Comparing methods with experiment: volume

Na3FeSe3 (P21/c)
- calculated, r²SCAN: 24.67 Å³/atom
- experiment: 24.98 Å³/atom (diffraction)

C30H18 (P21/c)
- calculated, PET-OMAD-S+D3(BJ) (machine-learned potential): 8.764 Å³/atom
- calculated, HSE06+D3: 9.382 Å³/atom
- calculated, r²SCAN+D3(BJ): 9.055 Å³/atom
- calculated, rVV10: 9.138 Å³/atom
- experiment: 9.30 Å³/atom (100 K, diffraction)

C4H6FeO6 (P212121)
- calculated, r²SCAN+U+rVV10: 9.08 Å³/atom
- experiment: 9.27 Å³/atom (173 K, diffraction)

stibioclaudetite (SbAsO3)
- calculated, PBE+D3(BJ): 15.9 Å³/atom
- calculated, r²SCAN+D4: 16.1 Å³/atom
- calculated, rev-vdW-DF2: 16.18 Å³/atom
- calculated, MACE-MPA-0+D3(BJ) (machine-learned potential): 16.46 Å³/atom
- calculated, r²SCAN+rVV10: 15.86 Å³/atom
- calculated, HSE06+D3: 15.5 Å³/atom
- experiment: 16.22 Å³/atom (diffraction)
- experiment: 16.33 Å³/atom (diffraction)

K2SmMoO4(PO4) (Ibca)
- calculated, r²SCAN: 16.41 Å³/atom
- experiment: 16.41 Å³/atom (298 K, diffraction)

NaV2O5 (Pmn21)
- calculated, PBE+U: 13.42 Å³/atom
- calculated, r²SCAN+U: 12.21 Å³/atom
- experiment: 12.25 Å³/atom (diffraction)

Ag(C6H6N4)(PF6) (P-1)
- calculated, r²SCAN+rVV10: 10.53 Å³/atom
- experiment: 11.32 Å³/atom (298 K, diffraction)

scheelite-type CaZnF4
- calculated, HSE06: 12.99 Å³/atom
- calculated, PET-MAD-S 1.6 (machine-learned potential): 12.68 Å³/atom
- calculated, vdW-DF3-opt2: 12.79 Å³/atom
- calculated, PBE0: 12.96 Å³/atom
- calculated, r²SCAN: 12.65 Å³/atom
- calculated, LDA: 11.75 Å³/atom
- calculated, PBE: 13.39 Å³/atom
- calculated, PBEsol: 12.63 Å³/atom
- experiment: 13.00 Å³/atom (diffraction)